Computed values

TaNb4CN4 (P-6m2) was studied in DFT (PBE), where its formation energy per atom equals -0.99 eV per atom.
Within PBE+D3(BJ), Cd2 Te3 Zn1 (P6<sub>3</sub>mc, hexagonal) is found to have a calculated lowest direct band-gap energy E<sub>dir</sub> of 0.621 eV.
A sheet of Hf1 N1 P1 Pb1 (-1.5% biaxial strain in its plane) was studied in DFT (PBE), where its DOS within ~0.2 eV of E<sub>F</sub> equals 0.473 states/eV per atom and its mean in-plane stress (σ<sub>xx</sub> + σ<sub>yy</sub>)/2 (negative in compression) equals -0.227 N/m.
Ba2Ta2O7 (Fd-3m) (on the lattice of Sr2Ta2O7) was studied in DFT (PBE), where its effective mass of electrons equals 0.75 m_e.
Within rev-vdW-DF2, Br1 N1 Sb4 (P3m1, trigonal) is found to have a DOS within ~0.4 eV of E<sub>F</sub> of 0.367 states/eV per atom.
Within DFT (PBE), C8 Hf1 Si7 (P3m1, trigonal) is found to have an atomic volume of 11.2 Å^3/atom.
Within MS2, C1 Ga2 S1 (R3m, rhombohedral) (+2% uniaxial strain along [0001]) is found to have an orientationally averaged effective hole mass (harmonic average) of 0.283 m_e, an elastic strain energy of 2.149 meV per atom and a longitudinal stress in uniaxial tension (+) or compression (−) of 2.207 GPa.
Within DFT (PBEsol), Au1 Pd1 (R-3m, rhombohedral) (+1.6% biaxial strain in the (0001) plane) is found to have a DOS within ~0.2 eV of E<sub>F</sub> of 0.668 states/eV per atom, an average electron speed at the Fermi level of 4.894 10⁵ m/s, an elastic strain energy of 6.392 meV per atom and a mean in-plane stress σ<sub>∥</sub> (positive = tensile) of 3.919 GPa.
Within WC, β-TeO<sub>3</sub> is found to have a calculated band gap of 1.35 eV. Experiment gives it a band gap of 3.25 eV (VF3-type rhombohedral (phase I, beta-TeO3), powder).
Nb1 O8 Ta1 Y2 (C222, orthorhombic) (+2.4% uniaxial strain along [001]) was studied in PBE0@PBE, where its calculated band gap equals 4.64 eV.
C4 Ge1 Si5 (Imm2, orthorhombic) (-1.5% biaxial strain in the (001) plane) was studied in DFT (PBEsol), where its atomic volume equals 11.6 Å^3/atom.
Mo4 Se1 Te7 (P3m1, trigonal) (+1.5% biaxial strain in the (0001) plane, other dimensions held) was studied in r2SCAN meta-GGA (remark: doubtful), where its effective mass of electrons equals 0.76 m_e.
IrPtSi2 (Pmm2) was studied in rSCAN, where its atomic volume equals 14.0 Å^3/atom.
Ge1 Pt4 Si3 (Pmn2<sub>1</sub>, orthorhombic) (+1.2% biaxial strain in the (010) plane) was studied in DFT (PBEsol), where its maximum first-shell bond length around germanium equals 2.940 Å and its strain perpendicular to the (010) plane equals -1.198 %.
Pt1 S2 Se2 Ta1 (P-3m1, trigonal) (-1% biaxial strain in the (0001) plane) was studied in PBE+D3(BJ), where its calculated band gap equals 0.00 eV.
S4 Ti1 V1 (P-3m1, trigonal) was studied in DFT-LDA, where its DOS within ~0.2 eV of E<sub>F</sub> equals 0.592 states/eV per atom, its maximum atom-resolved spin moment equals 0.000 μ_B and its spin polarization ratio near the Fermi energy equals 6.46 %.